Simulation summary

- B3 AlAs, at 6 gigapascals: PBE+D3(BJ) atomic volume 21 Å^3/atom [experimental value: AlAs (F-43m) at ambient pressure: volume = 22.67 Å³/atom (diffraction)]
- trigonal VSnSe₂S₂ in P3m1, uniaxially strained by -3% along [11̄00]: optB88-vdW average DOS within approximately ±0.2 eV of the Fermi level 0.341 states/eV per atom, spin polarisation near the Fermi level 72.40 %, maximum spin magnetic moment on a single atom 1.176 μ_B
- trigonal In₃GaSe₄ in P3m1, uniaxially strained by -1.2% along [11̄00]: PET-OMat-S+D3(BJ) (machine-learned potential) atomic volume 28 Å^3/atom
- trigonal MgCdZnO₃ in P3m1, under biaxial strain of +1% in the (0001) plane: r2SCAN atomic volume 13 Å^3/atom
- hexagonal Mg₂PtPb in P6₃/mmc, at 0.5 gigapascals: PBEsol relative volume variation -0.619 %
- trigonal LaAgOS in P3m1, under biaxial strain of +1.6% in the (0001) plane: PBE (remark: without LO-TO splitting) highest-frequency Γ mode without LO–TO splitting 255 cm⁻¹
- orthorhombic AuTe₂I in Pmma, under biaxial strain of -3% in the (010) plane: PBEsol calculated band gap 0.0 eV
- trigonal V₂S₃Te in P3m1, at the lattice parameters of Mo₂S₃Te: PBE+D3(BJ) net spin moment 0.3 μB per atom
- monoclinic MoCrSb₄ in P2/m, under biaxial strain of -0.5% in the (001) plane: PBEsol average DOS within approximately ±0.4 eV of the Fermi level 0.803 states/eV per atom, maximum spin magnetic moment on a single atom 2.525 μ_B, total energy per atom referenced to zero strain 0.626 meV atom⁻¹, mean in-plane stress (negative in compression) -0.770 GPa
- trigonal Ti₂V₃MoN₆ in P3m1, at 10 gigapascals: PBE atomic volume 9 Å^3/atom
- hexagonal Ti₂AlN in P6₃/mmc, under biaxial strain of -3% in the (0001) plane: PBE atomic volume 13 Å^3/atom
- Hf2TiP2O in I4/mmm: PBE average DOS within approximately ±0.2 eV of the Fermi level 0.722 states/eV per atom
- Sb2Te3 in Pnma: PBE+D3(BJ) formation enthalpy -0.1 eV/atom [experimental value: Sb2Te3 (rhombohedral, R-3m): formation enthalpy = -56.5 kJ/mol, or -0.117 eV/atom (298 K)]
- Rb8SnGeS8 in F-43m, +1% uniaxial strain along [001]: PBEsol atomic volume 32 Å^3/atom
- TaS2, sheet, +3% biaxial strain in its plane: LDA (remark: without LO-TO splitting) highest-frequency Γ mode without LO–TO splitting 362 cm⁻¹
- hexagonal Mg₂Bi in P6/mmm: LDA (remark: doubtful) average DOS within approximately ±0.2 eV of the Fermi level 0.553 states/eV per atom, average Fermi velocity 8.800 10⁵ m/s